crystal & space group & system & method & remark & result & measured \\
\hline
bismuth phosphate & I41/a & - & DFT-PBEsol & - & directionally averaged hole effective mass (harmonic mean) 0.994 mₑ & - \\
Ta2Al3 & Cmcm & at 5 GPa & EAM (force field) & doubtful: it relaxed to a cell whose proportions differ from the given one's by over 8% & atomic volume 17.3 Å^3/atom & - \\
simple cubic arsenic & - & - & LDA (VWN) & - & calculated band gap E_g 0.00 eV & As (Cmce): band gap = 0.29 eV (quoted from a scanning tunnelling study) \\
VTiTaC3 & Imm2 & - & DFT-r2SCAN & - & atomic volume 10.1 Å^3/atom & - \\
La2AuAgSi2 & P-6m2 & - & SevenNet-0 (machine-learned potential) & - & enthalpy of formation -0.70 eV atom⁻¹ & - \\
Hf2Pr2O5S2 & I4/mmm & - & mBEEF & - & calculated band gap E_g 0.80 eV & - \\
Pb2Au2Ba & P21/m & - & DFT-r2SCAN & - & D(E) averaged from about 0.2 eV below to about 0.2 eV above E_F 0.445 states/eV per atom & - \\
PbSbSe2I & C2/m & 1.5 GPa & DFT-HSE06 & - & lattice parameter a 14.25 Å; cell length b 4.141 Å; lattice constant c 10.69 Å; ρ_calc 6.469 g/cc; ⟨d_NN⟩ 2.837 Å; minimum distance from I to its nearest neighbors 3.158 Å & - \\